DFT results

According to PET-MAD-S 1.6 (machine-learned potential), Ga4AlAs2Sb3 [R3m] has an E_f of -0.3 eV/atom. According to PBE, monoclinic Ga8 Sc1 Ta1 Ti4 [C2/m, monoclinic] has an electronic density of states near the Fermi level (within about 0.4 eV) of 0.680 states/eV per atom. At the r²SCAN level, trigonal Hf1 S4 Sn1 [P-3m1, trigonal] (-0.8% axial strain in the [11-20] direction) shows a hole eff. mass (directional harmonic avg.) of 0.930 m_e. At the PET-OMat-S (machine-learned potential) level, half-Heusler CePtBi shows a volume per atom of 27 A^3/atom. At the PBEsol0 level, Al2AsSb [P-4m2] shows a computed direct band gap of 2.003 eV. According to HSE06, orthorhombic As1 In2 P1 [Pmn2_1, orthorhombic] has a computed band gap Eg of 0.9 eV. At the MACE-MPA-0 (machine-learned potential) level, hexagonal Ni5 Th1 [P6/mmm, hexagonal] (+1.5% (0001) biaxial strain) shows an E_strain of 5.409 meV per atom and an average in-plane stress (tensile positive) of 4.021 GPa. According to MACE-MPA-0 (machine-learned potential), ZrVMn [Imma] has a bulk modulus B of 172 GPa. At the PBE level, orthorhombic Nb1 Ni1 P1 [Pnma, orthorhombic] shows a largest local magnetic moment (spin contribution) of 0.000 μB. At the r2SCAN+D3(BJ) level, tetragonal Cl1 Hg2 I1 [I4mm, tetragonal] ([110] axis strained by +3%, remaining dimensions unchanged) (remark: without LO-TO splitting) shows an ω_max(Γ) of 249 cm⁻¹. At the r²SCAN level, hcp Pd [P63/mmc] (remark: doubtful) shows a Fermi-surface average of vF of 2.363 10⁵ m/s. At the r²SCAN level, KMgBi [P4/nmm] shows a second-order elastic constant C33 of 33.97 GPa, a second-order elastic constant C44 of 10.51 GPa, a Poisson's ratio νH in the Hill approximation of 0.235, a speed of sound (longitudinal, polycrystalline) of 3.043 km s⁻¹, a polycrystalline transverse sound velocity of 1.790 km s⁻¹ and an elastic Debye temperature θD of 182.7 K. Measurements on KMgBi (P4/nmm) find a Debye temperature of 212 K (single crystal, calorimetric, T^3 term of heat capacity). At the LDA level, rhombohedral O6 Pb2 Sn1 Zr1 [R3m, rhombohedral] shows an average electron effective mass of 0.34 m_e. According to r²SCAN, cubic Ag1 Na3 O1 [Pm-3m, cubic] (remark: doubtful: the result may have an error that comes from the set-up or the analysis) has a lowest optical-branch frequency at the BZ center (negative for an imaginary mode) of 91.85 cm⁻¹. According to r²SCAN, CsCl-type LiAg [Pm-3m, cubic] has a Poisson's ratio νH in the Hill approximation of 0.372. At the PBE level, monoclinic Ge1 Ni1 Pt1 [Pm, monoclinic] (-1.6% (010) biaxial strain) shows a length of lattice vector a of 6.393 angstrom, a cell parameter along the b axis of 3.729 angstrom, a cell length c of 7.224 angstrom, a crystallographic density Dx of 12.59 g cm⁻³, an average nearest-neighbor distance of 2.387 angstrom and a d_min(Ge–first shell) of 2.281 angstrom. According to PBE, hexagonal Mg1 S1 [P6_3mc, hexagonal] (-0.5% axial strain in the [1-100] direction) has a volume per atom of 23 A^3/atom. In the lab, unstrained Mg1 S1 (Fm-3m) shows a volume of 17.61 Å³/atom (diffraction). At the r²SCAN level, a sheet of InSe (+1% biaxial strain in its plane) shows an E_strain of 1.176 meV per atom and an average in-plane stress (tensile positive) of 0.347 N/m. At the r²SCAN level, hexagonal Ni1 Pt1 [P-6m2, hexagonal] (+3.6% axial strain in the [0001] direction) shows a volume per atom of 14 A^3/atom. At the r²SCAN level, orthorhombic Hf1 N3 Ti1 Zr1 [Imm2, orthorhombic] (+0.8% axial strain in the [100] direction) shows a volume per atom of 11 A^3/atom. According to PBEsol, tetragonal Ge1 Pb6 Sn1 [P-42m, tetragonal] (+1.5% (001) biaxial strain, out-of-plane dimension fixed) has an electronic density of states near the Fermi level (within about 0.2 eV) of 0.275 states/eV per atom. According to LAK, cubic Al1 N4 Ti3 [Pm-3m, cubic] (fixed Sc3AlN4 cell) has an electronic density of states near the Fermi level (within about 0.2 eV) of 0.456 states/eV per atom and a largest local magnetic moment (spin contribution) of 0.000 μB. At the PBE level, trigonal Ga1 N3 Sc2 [P-3m1, trigonal] (fixed Sc2AlN3 cell) shows an average nearest-neighbor distance of 2.178 angstrom and an average nearest-neighbor distance at the 6-coordinate Ga site of 2.150 angstrom. At the PBE level, monoclinic Co3 Li4 Mn1 O8 [P2/m, monoclinic] shows a computed band gap Eg of 0.0 eV. According to PBEsol+D3(BJ), MgZn4SnO6 [P3m1] (remark: doubtful: it includes the strain energy of another functional's geometry) has an E_f of -1.6 eV/atom. According to TPSS, rock-salt YSe has an electronic density of states near the Fermi level (within about 0.2 eV) of 0.502 states/eV per atom and a Fermi-surface average of vF of 8.330 10⁵ m/s. At the SevenNet-0 (machine-learned potential) level, HfTaNb2C4 [P-6m2] (-0.75% uniaxial strain along [0001]) shows a volume per atom of 14 A^3/atom. According to HSE06@PBE, monoclinic Ge1 O4 Si1 [P2_1/c, monoclinic] (-0.5% axial strain in the [010] direction) has a computed band gap Eg of 5.0 eV. At the PET-OMAD-S (machine-learned potential) level, orthorhombic Mo1 N6 W5 [Imm2, orthorhombic] (+1.5% (001) biaxial strain) shows a volume per atom of 10 A^3/atom. At the r2SCAN+rVV10 level, tetragonal Si1 Sn1 Te1 [P4/nmm, tetragonal] (+2.4% (001) biaxial strain) shows a length of lattice vector a of 3.823 angstrom, a cell length c of 10.54 angstrom, a crystallographic density Dx of 5.915 g cm⁻³, an average nearest-neighbor distance of 2.931 angstrom, a d_min(Te–first shell) of 3.045 angstrom and a distance from Te to its farthest first-shell neighbor of 3.045 angstrom. According to PBEsol, triclinic As3 H2 Na1 O9 [P-1, triclinic] (-0.5% (001) biaxial strain) has a length of lattice vector a of 7.211 angstrom, a cell parameter along the b axis of 7.523 angstrom, a cell length c of 7.958 angstrom, a crystallographic density Dx of 3.742 g cm⁻³, an average nearest-neighbor distance of 1.560 angstrom and a d_min(O–first shell) of 1.014 angstrom. As measured, As3 H2 Na1 O9 (P-1) has a = 7.167, b = 7.575, c = 7.85 Å (diffraction structure determination, on the paper's own axes). According to MS2, hexagonal Au3 B2 C2 Mn1 [P-6m2, hexagonal] has a volume per atom of 12 A^3/atom.